First-principles data

PBE+D3(BJ) gives hexagonal H₂CdO₂ an average volume per atom of 10 Å^3/atom. In the lab, H2CdO2 (Cm) shows a volume of 9.85 Å³/atom (diffraction).
PET-MAD-S 1.6 (machine-learned potential) gives CdZn₂S₂Se (I4̄m2, tetragonal) an average volume per atom of 22 Å^3/atom.
PBE+D3(BJ) gives CsCl (Pm-3m) an average volume per atom of 36 Å^3/atom. In experiments on it, the volume is 35.04 Å³/atom (diffraction).
r2SCAN predicts that the Nb-V compound NbV (Pm3̄m, cubic) has an average volume per atom of 16 Å^3/atom.
MACE-MPA-0 (machine-learned potential) gives Li₂SO (P6₃mc, hexagonal) an average volume per atom of 13 Å^3/atom.
GFN1-xTB (tight binding) predicts that InGa3SbP3 (R3m) has an average volume per atom of 24 Å^3/atom.
MACE-MPA-0 (machine-learned potential) gives indium aluminum gallium oxide (InAlGa₂O₆) (R3, rhombohedral) an average volume per atom of 10 Å^3/atom.
LDA predicts that cadmium titanium chloride (CdTiCl₆) (C2, monoclinic) has an average volume per atom of 23 Å^3/atom.
PET-OMat-S (machine-learned potential) gives CaCu5-type LaNi5 (P6/mmm) an average volume per atom of 14 Å^3/atom. When it is measured, the volume is 14.42 Å³/atom (diffraction).
PBEsol predicts that vanadium rhenium boride (VReB₄) (P6̄m2, hexagonal) has an average volume per atom of 9 Å^3/atom.
PBE gives rubidium mercury fluoride (RbHgF₃) (Pm3̄m, cubic) an average volume per atom of 20 Å^3/atom. Experiment gives it a volume of 17.86 Å³/atom (diffraction).
PET-MAD-S 1.6 (machine-learned potential) predicts that the Ca-Zr-Ga-Pb compound CaZrGa₂Pb₂ (Amm2, orthorhombic) has an average volume per atom of 25 Å^3/atom.
PBE predicts that hcp Pt (P63/mmc) has an average volume per atom of 16 Å^3/atom. In the lab, Pt (Fm-3m) shows a volume of 15.09 Å³/atom (diffraction).
PET-OMat-S (machine-learned potential) gives scandium aluminum nitride (Sc₃AlN₄) (R3̄m, rhombohedral) an average volume per atom of 11 Å^3/atom.
MACE-MPA-0 (machine-learned potential) predicts that La2Zr2O7 (Fd-3m) has an average volume per atom of 15 Å^3/atom. When it is measured, the volume is 14.35 Å³/atom (diffraction).
r2SCAN gives cobalt nickel germanide (Co₃NiGe₂) (Pm, monoclinic) an average volume per atom of 11 Å^3/atom.
PBE gives rosiaite-type lead metaantimonate an average volume per atom of 15 Å^3/atom. When it is measured, the volume is 14.49 Å³/atom (diffraction).
PBE predicts that PtZnGa8 (C222) has an average volume per atom of 19 Å^3/atom.
PBE+D3(BJ) predicts that Bi₂Sb₂Te₅Se (Cm, monoclinic) has an average volume per atom of 32 Å^3/atom.
PBE gives hafnium titanium nitride (Hf₃TiN₄) (Pm3̄m, cubic) an average volume per atom of 11 Å^3/atom.
PBE gives NbV3O8 (P2/m) an average volume per atom of 11 Å^3/atom.
vdW-DF-cx gives the Ca-Zn-Cu compound CaZnCu₄ (Cmmm, orthorhombic) an average volume per atom of 15 Å^3/atom.
EAM (force field) gives the W-Mo compound W₂Mo (Fmmm, orthorhombic) an average volume per atom of 16 Å^3/atom.
Stillinger-Weber (force field) predicts that zinc telluride (P6₃mc, hexagonal) has an average volume per atom of 28 Å^3/atom. In the lab, ZnTe (F-43m) shows a volume of 28.22 Å³/atom (diffraction).
PET-OMAD-S (machine-learned potential) gives In2Ga2AlAs5 (R3m) an average volume per atom of 25 Å^3/atom.
PET-MAD-S 1.6+D3(BJ) (machine-learned potential) gives 1T-hafnium(IV) sulfide an average volume per atom of 22 Å^3/atom.
PBEsol gives rock-salt CdS (Fm-3m) an average volume per atom of 20 Å^3/atom. In experiments on CdS (F-43m), the volume is 24.81 Å³/atom (diffraction).
PBEsol gives vanadium chromium silicide (V₅CrSi₂) (P4̄m2, tetragonal) an average volume per atom of 12 Å^3/atom.
LDA gives LaAsI₆ (R3, rhombohedral) an average volume per atom of 40 Å^3/atom.
MACE-MPA-0 (machine-learned potential) gives GaBN₂ (P3m1, trigonal) an average volume per atom of 9 Å^3/atom.
SevenNet-0 (machine-learned potential) predicts that CoNi3Ge2Si2 (Pm) has an average volume per atom of 13 Å^3/atom.
SevenNet-0 (machine-learned potential) gives thortveitite (Sc2Si2O7) (C2/m) an average volume per atom of 12 Å^3/atom. In the lab, Sc2Si2O7 (C2/m) shows a volume of 11.47 Å³/atom (diffraction).